Calculations on Cr2FeGaN (space group P4/mmm) (-1.2% biaxial strain in the (001) plane) with DFT (LDA) yield a cell volume per atom of 10.1 Å^3/atom.
Calculations on AuRhS2 (space group P2/c) with DFT-r2SCAN yield a polycrystalline shear wave velocity of 2.193 km s⁻¹ and a Debye temperature from elastic constants of 277.5 K.
Calculations on Zr4S4Se3Te (space group P3m1) with HSE06+D3(BJ) yield a theoretical energy band gap of 0.00 eV.
With HSE06@PBE, we obtain for CuPt-ordered GaP0.5As0.5 (space group R3m) (at 0.5 GPa) a theoretical energy band gap of 1.82 eV. Experiment gives GaP0.5As0.5 (alloy, F-43m) at ambient pressure a band gap of 2.0 eV (300 K).
With PET-OMat-S (machine-learned potential), we obtain for Mg2Cd5S5Se2 (space group Cm) a cell volume per atom of 26.2 Å^3/atom.
With DFT-r2SCAN, we obtain for TiCoGe (space group Pnma) a theoretical energy band gap of 0.00 eV.
Calculations on MgV2O2F8 (space group C2/m) with CAM-B3LYP yield a theoretical smallest direct gap of 8.864 eV.
Calculations on InLuGe2O7 (space group C2/m) with DFT-HSE06 yield a theoretical energy band gap of 4.70 eV.
With DFT-HSE06, we obtain for La2AgAuO4 (space group P-1) (+2% uniaxial strain along [010], other dimensions held) an average nearest-neighbor distance of 2.244 angstrom, a shortest O–neighbor distance in the first coordination shell of 2.025 angstrom and a longest O–X distance (X = first-shell neighbor) of 2.437 angstrom.
Calculations on Sr4CaCu (space group P4/mmm) with DFT-r2SCAN yield a ΔE_f of 0.05 eV atom⁻¹.
With DFT-PBEsol, we obtain for LiCN (space group Pnma) (+2.4% shear strain between [001] and [010]) (remark: doubtful) a reciprocal of the direction-averaged inverse hole effective mass of 6.217 m_0.
Calculations on MgZn3Se3Te (space group Amm2) with DFT-HSE06 yield a theoretical smallest direct gap of 2.120 eV and a reciprocal of the direction-averaged inverse hole effective mass of 0.301 m_0.